Computed values

Q: What does DFT-HSE06 give for ordered CuGa0.5Al0.5SeS (C2, #5)?
A: The calculated least direct gap is 2.19 eV, the calculated band gap with spin-orbit coupling is 2.17 eV, the density is 4.54 g/cm³ and the energy above competing phases is 29 meV/atom.

Q: What does DFT-HSE06 give for Ga4SiSb2Se (I-42m, #121)?
A: The calculated least direct gap is 0.94 eV.

Q: What does DFT-HSE06 give for Ca3Ti2O7 (Cmcm, #63)?
A: The calculated least direct gap is 3.81 eV.
Experimentally, Ca3Ti2O7 (Cmc21) has a band gap of 3.94 eV (single crystal, 300 K, optical absorption).

Task: estimate the HSE06+D3 result for LiMg2InTe4 (I-42m, #121).
Answer: calculated least direct gap 2.81 eV, density 4.47 g/cm³ and energy above competing phases 37 meV/atom